First-principles data

| Formula | Symmetry | System | observed | Functional | Remark | Result |
|---|---|---|---|---|---|---|
| Si₅Ge₃Sn₂ | R3m | 2 GPa | - | rev-vdW-DF2 | - | calculated band gap 0.00 eV |
| YAlO3 | Pm-3m | on the lattice of LaAlO3 | - | HSEsol | - | calculated smallest direct gap 4.824 eV |
| GaAlN₂ | R3m | - | - | PBEsol+D3(BJ) | - | lowest optical phonon at the zone centre (negative if imaginary) 173.4 cm⁻¹ |
| NiAs-type VS | - | - | volume = 14.21 Å³/atom (diffraction) | SevenNet-l3i5 (machine-learned potential) | - | volume 13.3 Å³/atom |
| HfMo₂VO₈ | P-4m2 | - | - | optB88-vdW | - | density of states within about 0.4 eV of the Fermi level 0.512 states/eV per atom; spin polarisation near the Fermi level 18.70 %; largest spin moment on one atom 1.183 μB |
| L12 LuAl₃ | - | cell parameters taken from LuGa₃ | - | rev-vdW-DF2 | - | bulk modulus 77 GPa |
| NiAgCu2In2 | P-6m2 | at 1.5 GPa | - | SevenNet-0 (machine-learned potential) | - | volume 15.9 Å³/atom |
| SrZrO3 | Amm2 | - | SrZrO3 (Pnma): volume = 13.79 Å³/atom (diffraction) | PET-OMAD-S (machine-learned potential) | - | volume 14.1 Å³/atom |
| rock-salt TlI | - | +1% isotropic strain within the (001) plane | unstrained TlI (Cmcm): band gap = 2.79 eV | GW (G0W0 from PBE) | - | calculated smallest direct gap 3.395 eV |
| Ru₄GeSi₃ | R3 | - | - | r²SCAN+rVV10 | - | energy of formation -0.56 eV/atom |
| HfTe₂ | P-3m1 | - | - | PBE+D3(BJ) | - | density of states within about 0.2 eV of the Fermi level 0.297 states/eV per atom; mean Fermi velocity 5.122 10⁵ m/s; shear modulus (Hill average) 25.67 GPa; Young's modulus (Hill average) 60.98 GPa; elastic constant C11 78.75 GPa; elastic constant C12 13.99 GPa |
| SiO₂ | I4₁/amd | - | SiO2 (alpha quartz, P3121): formation enthalpy = -910.7 kJ/mol, or -3.146 eV/atom (single crystal, 298.15 K) | DFT-LDA | - | energy of formation -3.06 eV/atom |
| β-Hg2MoO4 | P21/c | +2.4% uniaxial strain along [001] | Hg2MoO4 (P21/c): a = 5.113, b = 9.018, c = 10.86 Å (diffraction, on the paper's own axes) | r²SCAN+D3(BJ) | - | lattice constant a 5.105 Å; lattice constant b 8.918 Å; lattice constant c 11.10 Å; density 7.522 g/cm³; mean distance to the nearest neighbour 1.891 Å; shortest distance from Hg to its first shell of neighbours 2.174 Å |
| ZnHfO₃ | R3c | - | - | DFT (PBE) | - | bulk modulus 168 GPa |
| Al₂PAs | R3m | ε_[1-100] = -1%, uniaxial | - | HSE06@PBE | - | calculated band gap 1.94 eV |
| CuAu-ordered Ga₂PAs | P-4m2 | - | - | DFT (PBEsol) | - | volume 21.3 Å³/atom |
| antiperovskite MgCo₃C | - | - | - | DFT-LDA | - | volume 10.0 Å³/atom |
| InGaN₂ | P3m1 | +1.5% isotropic strain within the (0001) plane | - | GFN1-xTB (tight binding) | - | volume 15.3 Å³/atom |
| hcp Cr | P63/mmc | - | Cr (Im-3m): volume = 11.99 Å³/atom (diffraction) | PET-OMAD-S (machine-learned potential) | - | volume 11.5 Å³/atom |
| Cr₂PAs | Pmn2₁ | under uniaxial strain of +3% in the [010] direction, other dimensions fixed | - | TPSS | - | density of states within about 0.2 eV of the Fermi level 0.867 states/eV per atom; spin polarisation near the Fermi level 36.46 %; largest spin moment on one atom 1.151 μB |
| PdAl₂ | Fm-3m | - | - | DFT (PBEsol) | - | volume 17.2 Å³/atom |
| SnHfS₂Se₂ | - | atomically thin sheet | - | HSE06 hybrid DFT | doubtful: the step to a band edge, which was taken from another method's bands, may not hold here | calculated band gap 0.31 eV |
| hexagonal CdSe | - | - | volume = 28.05 Å³/atom (diffraction) | DFT-LDA | - | volume 27.0 Å³/atom |
| Zr₃NbN₄ | I4/mmm | - | - | r2SCAN meta-GGA | - | density of states within about 0.4 eV of the Fermi level 0.393 states/eV per atom; energy relative to the P4/mmm order 1.108 meV/atom |